* zinc indium selenide (I-4): HSE06@PBE theoretical minimum vertical band gap 1.800 eV; vs measured: smallest direct gap 1.82 eV (thiogallate, 300 K, optical)
* SiC3 (Imm2): PBE+D3(BJ) theoretical minimum vertical band gap 1.341 eV
* delafossite CuAlO2 (R-3m): LDA+U theoretical minimum vertical band gap 2.830 eV
* Ag3Cu5O4 (Cm), ε_biax = +3% in the (001) plane, all other strains zero: vdW-DF-cx theoretical minimum vertical band gap 0.281 eV
* CdZnSeTe (R3m), -0.8% biaxial strain in the (0001) plane: HSE06@PBE theoretical minimum vertical band gap 1.381 eV
* 2H-silicon carbide, relaxed at 12 GPa from wurtzite: revTPSS theoretical minimum vertical band gap 3.991 eV; vs measured: SiC (cubic, F-43m) at ambient pressure: smallest direct gap 6.0 eV (300 K)
* YScInN3 (C2/m): DFT-PBEsol theoretical minimum vertical band gap 1.047 eV
* MgZnO2 (Cm), -1% biaxial strain in the (100) plane: HSE06+D3(BJ)-ATM theoretical minimum vertical band gap 3.794 eV; vs measured: MgZnO2 (alloy, P63mc): band gap 4.5 eV (film)
* BaCaTi2O6 (P4/mmm), -1.2% biaxial strain in the (110) plane: DFT (LDA) theoretical minimum vertical band gap 2.043 eV
* Ca2OsH6 (Fm-3m), (110) in-plane biaxial strain of +2%: DFT-HSE06 theoretical minimum vertical band gap 3.992 eV
* Zn2NCl (P3m1): rSCAN theoretical minimum vertical band gap 0.252 eV; vs measured: Zn2NCl (Pna21): band gap 3.21 eV
* Zr3HfO8 (Amm2), in the unit cell of Zr3TiO8: DFT-PBE theoretical minimum vertical band gap 4.308 eV
* CdHg2Zn3S6 (Cm): PBE+D3 theoretical minimum vertical band gap 0.766 eV
* In2GaP3 (Imm2): GLLB-SC theoretical minimum vertical band gap 1.782 eV
* Sr3GeS (P3m1), ε_biax = +3% in the (0001) plane, all other strains zero: DFT-PBEsol theoretical minimum vertical band gap 0.660 eV
* Ge3N4 (I-43d): optB86b-vdW theoretical minimum vertical band gap 1.973 eV
* ZnIn2HfO6 (R-3): HSE06@PBE theoretical minimum vertical band gap 3.774 eV
* GaAl3N4 (P3m1): AM05 theoretical minimum vertical band gap 3.416 eV; vs measured: Al0.75Ga0.25N (alloy, wurtzite, P63mc): band gap 5.25 eV (film, 300 K, deep-UV photoluminescence)
* LaY5Ta2O14 (C2/m): DFT-PBE theoretical minimum vertical band gap 3.675 eV
* SnF2 (P41212), -0.8% uniaxial strain along [100]: DFT-HSE06 theoretical minimum vertical band gap 4.960 eV
* InAlO3 (R32), +2.25% [1-100] uniaxial strain: GW (G0W0@PBE) theoretical minimum vertical band gap 4.398 eV
* Mg2Hg2STe3 (Pmm2): DFT-PBEsol theoretical minimum vertical band gap 0.365 eV
* Al4TeSeS2 (P3m1), in the unit cell of Ga4TeSeS2: HSE06@PBE theoretical minimum vertical band gap 2.042 eV
* GeSiO4 (I-4): DFT-PBEsol theoretical minimum vertical band gap 4.695 eV
* SrAl2HfO6 (R32): DFT-PBE theoretical minimum vertical band gap 3.688 eV
* AlB2N3 (R32): rVV10 theoretical minimum vertical band gap 1.304 eV
* Cd2SeTe (R3m), (0001) in-plane biaxial strain of -1.5%: HSEsol theoretical minimum vertical band gap 0.919 eV
* Ba3SnTi2O9 (P4/mmm), 16 GPa: DFT-PBEsol theoretical minimum vertical band gap 2.034 eV
* Al5C3N (P6_3mc): HSE06@PBE theoretical minimum vertical band gap 2.591 eV
* gallium nitride: DFT-HSE06 theoretical minimum vertical band gap 2.984 eV; vs measured: band gap 3.44 eV (2H, direct)
* ice VIII (H2O) (I41/amd), +1% biaxial strain in the (001) plane: HSE06@PBE theoretical minimum vertical band gap 7.488 eV; vs measured: unstrained H2O (ice, P63/mmc): optical gap 7.4 eV (ultraviolet absorption edge)
* In2AlP2As (P3m1), 3 GPa: HSE06@PBE theoretical minimum vertical band gap 1.565 eV